When Ba8Bi2O11 [Cm] is calculated with r2SCAN meta-GGA, the volume is 20.3 Å³ per atom.
In the lab, NiCr2O4 (I41/amd) shows a volume of 10.22 Å³/atom (200 K, diffraction). When nickel chromite [R-3m] is calculated with r2SCAN+U, the volume is 10.3 Å³ per atom.
We ran r2SCAN meta-GGA on K2BiSbTe4 [R-3m] and found that its volume is 36.5 Å³ per atom.
We ran r2SCAN meta-GGA on Sn2(CN2)3 [R-3c] and found that its volume is 15.9 Å³ per atom.